How well do first-principles methods describe C7H6BFO2 (P-1)?

Volume
- measured: 9.85 Å³/atom (100 K, diffraction)
- measured: 10.27 Å³/atom (298 K, diffraction)
- calculated, r²SCAN+rVV10: 9.33 Å³/atom